Calculated properties

formula  symmetry  system  functional  remark  result  observed
Ga8AsP3Sb4  C2  -  DFT (PBEsol)  -  directionally averaged hole effective mass (harmonic mean) 0.100 m0  -
SrMgPF  P4/nmm  -  DFT-LDA  doubtful  directionally averaged hole effective mass (harmonic mean) 0.585 m0  -
cubic NaNbO₃  -  at p = 8 GPa  r2SCAN+D3(BJ)  doubtful  directionally averaged hole effective mass (harmonic mean) 1.536 m0  -
IO₆PbSc  P312  -  DFT (PBEsol)  -  directionally averaged hole effective mass (harmonic mean) 0.636 m0; VRH shear modulus G 37.29 GPa; Young's modulus (Voigt–Reuss–Hill average) 98.61 GPa; elastic stiffness c11 188.0 GPa; elastic stiffness c12 107.0 GPa  -
BaFeO₆Se  P312  -  rSCAN  doubtful  directionally averaged hole effective mass (harmonic mean) 3.042 m0  -
C7H11NO5  P-1  +2% uniaxial strain along [010]  HSE06+D3(BJ)  doubtful  directionally averaged hole effective mass (harmonic mean) 6.693 m0  -
Cd₂SSe₂TeZn₂  Amm2  -  r2SCAN meta-GGA  -  directionally averaged hole effective mass (harmonic mean) 0.247 m0  -
O₂S  Fdd2  -  DFT (PBEsol)  doubtful  directionally averaged hole effective mass (harmonic mean) 3.566 m0  -
Cl₆Cs₃Rh  R3̄  -  DFT (PBEsol)  doubtful  directionally averaged hole effective mass (harmonic mean) 5.412 m0  -
C₆H₈Al₂O₄  P1̄  ε_[001] = +1%, uniaxial  HSE06+D3(BJ)  doubtful  directionally averaged hole effective mass (harmonic mean) 1.158 m0  -
N₂O  Pnma  at p = 6 GPa  r2SCAN+D3(BJ)  doubtful  directionally averaged hole effective mass (harmonic mean) 2.793 m0  -
BaI₆SrTl₂  R3  -  r2SCAN meta-GGA  -  directionally averaged hole effective mass (harmonic mean) 1.016 m0; median energy of optical transitions 6.241 eV  -
InSiTe₃  C2/m  -  AK13  -  directionally averaged hole effective mass (harmonic mean) 0.599 m0  -
MgO₅V₂  Cmcm  at p = 9 GPa  DFT (PBEsol)  -  directionally averaged hole effective mass (harmonic mean) 3.391 m0  -
N₂Si  Pa3̄  biaxially strained by +1.2% in the (001) plane  GFN1-xTB (tight binding)  doubtful  directionally averaged hole effective mass (harmonic mean) 1.205 m0  -
BaLiSe₃Y  P2₁/m  -  DFT (PBEsol)  doubtful  directionally averaged hole effective mass (harmonic mean) 0.799 m0  -
keatite (O₂Si)  -  under +2.4% shear between [001] and [110]  r2SCAN meta-GGA  doubtful  directionally averaged hole effective mass (harmonic mean) 3.313 m0  -
AsBrC  R3m  biaxially strained by -1.5% in the (0001) plane  DFT-LDA  -  directionally averaged hole effective mass (harmonic mean) 0.661 m0; energy relative to the unstrained structure 1.363 meV per atom; mean in-plane stress (negative in compression) -0.435 GPa  -
C7H5I2NO2  P-1  -  r2SCAN+D3(BJ)  -  directionally averaged hole effective mass (harmonic mean) 2.076 m0  -
AgCl₆CoRb₂  P3̄m1  -  DFT-LDA  -  directionally averaged hole effective mass (harmonic mean) 2.652 m0; VRH shear modulus G 9.13 GPa; Young's modulus (Voigt–Reuss–Hill average) 23.75 GPa; elastic stiffness c11 47.35 GPa; elastic stiffness c12 16.27 GPa  -
AlO₆Sn₂Ta  R3̄  -  r2SCAN+rVV10  -  directionally averaged hole effective mass (harmonic mean) 0.442 m0  -
Bi₂O₉Si₃  P6₃/m  biaxially strained by +1.5% in the (101̄0) plane  DFT (PBEsol)  -  directionally averaged hole effective mass (harmonic mean) 2.255 m0; energy relative to the unstrained structure 1.916 meV per atom; mean in-plane stress (negative in compression) 1.761 GPa  -
Al₂Ge₈H₂₆N₄  P1̄  -  rSCAN  -  directionally averaged hole effective mass (harmonic mean) 2.547 m0  -
BiCa₂OPSr₂  I4mm  -  DFT (PBEsol)  doubtful  directionally averaged hole effective mass (harmonic mean) 0.294 m0  -
MoS₄Sr  I4₁/amd  -  DFT (PBEsol)  -  directionally averaged hole effective mass (harmonic mean) 1.867 m0  -
BaHfO₈Ta₂  P3̄m1  -  SCAN  -  directionally averaged hole effective mass (harmonic mean) 2.831 m0  -
Hf₅N₈Sn  F4̄3m  -  MVS  -  directionally averaged hole effective mass (harmonic mean) 0.612 m0  -
MnS  I4̄m2  -  r2SCAN meta-GGA  -  directionally averaged hole effective mass (harmonic mean) 1.375 m0; VRH shear modulus G 19.01 GPa; Young's modulus (Voigt–Reuss–Hill average) 51.62 GPa; largest single-site spin moment (m_max) 4.284 μB; ν_VRH 0.358; polycrystalline longitudinal elastic wave velocity vl 5.034 km s⁻¹  MnS (Fm-3m): ordered moment = 4.54 μB (for Mn, at 4.2 K, by neutron diffraction)
LuNaTe₂  R3̄m  -  DFT (PBEsol)  -  directionally averaged hole effective mass (harmonic mean) 0.281 m0; VRH shear modulus G 20.73 GPa; Young's modulus (Voigt–Reuss–Hill average) 51.49 GPa; elastic stiffness c11 71.08 GPa; elastic stiffness c12 18.45 GPa  -
Ba₂O₇Sn₂Sr  I4/mmm  at p = 10 GPa  MS2  doubtful  directionally averaged hole effective mass (harmonic mean) 2.515 m0  -
C₁₈H₁₆N₄O₂  P1̄  -  optB86b-vdW  doubtful  directionally averaged hole effective mass (harmonic mean) 4.481 m0  -
InMg₂O₆Sb  R3  -  revTPSS  doubtful  directionally averaged hole effective mass (harmonic mean) 2.826 m0  -